Mg4HfN4 (P-43m)
functional: DFT-PBEsol
remark: without LO-TO splitting
ω_max(Γ): 673 cm^-1

ordered Mg0.5Cd0.5 (Fd-3m)
functional: DFT-PBEsol
remark: without LO-TO splitting
ω_max(Γ): 223 cm^-1

orthorhombic Ag2SO4 (Fddd)
functional: DFT-PBEsol
remark: without LO-TO splitting
ω_max(Γ): 1033 cm^-1

InAu2Ca (Fm-3m), same cell size and shape as YAu2In
functional: DFT-PBE
remark: without LO-TO splitting
ω_max(Γ): 194 cm^-1

hexagonal CdTe
functional: DFT-r2SCAN
remark: without LO-TO splitting
ω_max(Γ): 143 cm^-1
lab value: CdTe (F-43m): highest zone-centre phonon 141 cm⁻¹ (Raman scattering)

Ni3PtCo2Fe6 (Pm)
functional: SevenNet-0 (machine-learned potential)
remark: without LO-TO splitting
ω_max(Γ): 263 cm^-1

Mg3Cd4O7 (R3m)
functional: MACE-MPA-0 (machine-learned potential)
remark: without LO-TO splitting
ω_max(Γ): 568 cm^-1

IrTiO4 (Cmmm)
functional: PW91
remark: without LO-TO splitting
ω_max(Γ): 749 cm^-1

Bi3Sn2In3Au7 (P3m1)
functional: PET-MAD-S 1.6 (machine-learned potential)
remark: without LO-TO splitting
ω_max(Γ): 141 cm^-1

wurtzite AlSb, at a pressure of 0.5 GPa
functional: DFT-PBE
remark: without LO-TO splitting
ω_max(Γ): 315 cm^-1
lab value: AlSb (F-43m) at ambient pressure: highest zone-centre phonon 319 cm⁻¹ (infrared reststrahlen reflectivity)

Al2AsSb (R3m)
functional: DFT (LDA)
remark: without LO-TO splitting
ω_max(Γ): 365 cm^-1

ordered Mg0.5Zn0.5O (R-3m), -1% equibiaxial strain in (0001)
functional: DFT (LDA)
remark: without LO-TO splitting
ω_max(Γ): 563 cm^-1

Cd2SeTe (P3m1)
functional: DFT-PBEsol
remark: without LO-TO splitting
ω_max(Γ): 176 cm^-1

GaIr3 (Pm-3m)
functional: rev-vdW-DF2
remark: without LO-TO splitting
ω_max(Γ): 195 cm^-1

Ta2YTiO8 (C2)
functional: SevenNet-l3i5 (machine-learned potential)
remark: without LO-TO splitting
ω_max(Γ): 751 cm^-1

Na2O (Pn-3m), same cell size and shape as Ag2O
functional: PET-OMat-S (machine-learned potential)
remark: without LO-TO splitting
ω_max(Γ): 546 cm^-1

YBe2N2Cl (P-6m2)
functional: DFT-PBE
remark: without LO-TO splitting
ω_max(Γ): 801 cm^-1

Co2MoTiSi2 (P21/m)
functional: PET-OMat-S (machine-learned potential)
remark: without LO-TO splitting
ω_max(Γ): 435 cm^-1

Ni3RuSi4 (Pm)
functional: PET-OMat-S (machine-learned potential)
remark: without LO-TO splitting
ω_max(Γ): 443 cm^-1

tetragonal GeO2, -1.6% [100] uniaxial strain
functional: WC
remark: without LO-TO splitting
ω_max(Γ): 810 cm^-1
lab value: unstrained GeO2 (rutile-type, P42/mnm): highest zone-centre phonon 873 cm⁻¹ (300 K, micro-Raman spectroscopy)

Al2RhCo (P4/mmm)
functional: PET-OMat-S (machine-learned potential)
remark: without LO-TO splitting
ω_max(Γ): 403 cm^-1

MnCdCu4Si2Se8 (Pm)
functional: PET-OMat-S+D3(BJ) (machine-learned potential)
remark: without LO-TO splitting
ω_max(Γ): 413 cm^-1

FePtPd2 (F-43m)
functional: SevenNet-0 (machine-learned potential)
remark: without LO-TO splitting
ω_max(Γ): 172 cm^-1

MoTiGeSi3 (Amm2)
functional: PET-OMat-S (machine-learned potential)
remark: without LO-TO splitting
ω_max(Γ): 340 cm^-1

L10 NiCo (P4/mmm), at a pressure of 5 GPa
functional: MEAM (force field)
remark: without LO-TO splitting
ω_max(Γ): 322 cm^-1

CoCuAl2 (P4/mmm)
functional: EAM (force field)
remark: without LO-TO splitting
ω_max(Γ): 332 cm^-1

CsCl-type PtTi, at a pressure of 9 GPa
functional: DFT-r2SCAN
remark: without LO-TO splitting
ω_max(Γ): 168 cm^-1

PdRuHfSi2 (I-4m2)
functional: PET-OMat-S (machine-learned potential)
remark: without LO-TO splitting
ω_max(Γ): 548 cm^-1

MoTe2, free-standing 2D crystal, in-plane εxx = εyy = +2.4%
functional: Stillinger-Weber (force field)
remark: without LO-TO splitting
ω_max(Γ): 332 cm^-1

Mg2Si (Fm-3m), same cell size and shape as Mg2Ge
functional: PET-OMat-S (machine-learned potential)
remark: without LO-TO splitting
ω_max(Γ): 266 cm^-1
lab value: unstrained Mg2Si (Fm-3m): highest zone-centre phonon 267 cm⁻¹ (at 300 K)

1T-NiTe2 (P-3m1)
functional: r2SCAN+rVV10
remark: without LO-TO splitting
ω_max(Γ): 225 cm^-1

D019 AlTi3, +2.4% shear, axes [0001] and [1-100]
functional: DFT-r2SCAN
remark: without LO-TO splitting
ω_max(Γ): 323 cm^-1